First-principles data

DFT-PBE run on Ba2NiWO6 (Fm-3m) finished: ΔHf = -2.30 eV per atom
revTPSS run on D024 ZrPd3 (P63/mmc) finished: ΔHf = -0.85 eV per atom [experimental value: formation enthalpy -337.6 kJ/mol, or -0.8747 eV/atom (powder, direct synthesis calorimetry)]
DFT-HSE06 run on CeNiC2 (Amm2) finished: ΔHf = -0.33 eV per atom
rev-vdW-DF2 run on LaPd2As2 (I4/mmm) finished: ΔHf = -0.91 eV per atom
r2SCAN+D3 run on orthorhombic GeS (Pnma) (remark: D3 may have made this false) finished: ΔHf = -0.28 eV per atom [experimental value: formation enthalpy -69 kJ/mol, or -0.358 eV/atom (298 K)]
DFT-r2SCAN run on La3CuGeSe7 (P6_3) finished: ΔHf = -1.64 eV per atom
HSEsol run on antifluorite Na2Se finished: ΔHf = -1.18 eV per atom [experimental value: formation enthalpy -342 kJ/mol (298 K, thermochemical tables)]
vdW-DF-cx run on B2 NiAl (Pm-3m) finished: ΔHf = -0.66 eV per atom [experimental value: formation enthalpy -118.4 kJ/mol]
HSE06+D3 run on YInO3 (P6_3cm) finished: ΔHf = -2.76 eV per atom
revTPSS run on rhodochrosite (MnCO3) (R-3c) finished: ΔHf = -1.41 eV per atom [experimental value: formation enthalpy -213.9 kcal/mol (crystalline)]
RPBE run on chalcopyrite ZnSnAs2 (I-42d) finished: ΔHf = -0.17 eV per atom [experimental value: formation enthalpy -58.6 kJ/mol]
HSE06+D3 run on B1 AgBr finished: ΔHf = -0.43 eV per atom [experimental value: formation enthalpy -23.9 kcal/mol (298 K)]
rVV10 run on Cs2HgCl4 (Pnma) finished: ΔHf = -1.60 eV per atom
LAK run on C15 LaRu2 (Fd-3m) finished: ΔHf = -0.16 eV per atom
rVV10 run on HgIn2Se4 (I-4) finished: ΔHf = -0.41 eV per atom
rev-vdW-DF2 run on huebnerite MnWO4 finished: ΔHf = -2.11 eV per atom [experimental value: formation enthalpy -1305 kJ/mol, or -2.254 eV/atom (monoclinic, 298 K)]
optB88-vdW run on CrB-type ScSi (Cmcm) finished: ΔHf = -0.82 eV per atom
DFT-r2SCAN run on rock-salt NbC (Fm-3m) finished: ΔHf = -0.63 eV per atom [experimental value: formation enthalpy -138.9 kJ/mol (298 K)]
DFT-HSE06 run on Fe3Al2Si4 (Cmcm) finished: ΔHf = -0.02 eV per atom
DFT-r2SCAN run on Nb5Ga3 (I4/mcm) finished: ΔHf = -0.41 eV per atom [experimental value: formation enthalpy -212 kJ/mol (give or take 0.018, by direct synthesis calorimetry)]
DFT-HSE06 run on β-PbO2 (P4_2/mnm) finished: ΔHf = -0.75 eV per atom [experimental value: formation enthalpy -277.4 kJ/mol (plattnerite, 298.15 K)]
HSEsol run on V2CAs MAX phase finished: ΔHf = -0.70 eV per atom
SCAN run on Ba2In2Se5 (Pbca) finished: ΔHf = -1.47 eV per atom
r2SCAN-L run on demicheleite-(Cl) (BiSCl) (Pnma) finished: ΔHf = -0.80 eV per atom [experimental value: formation enthalpy -207.5 kJ/mol (powder, 298 K, decomposition pressure measurements)]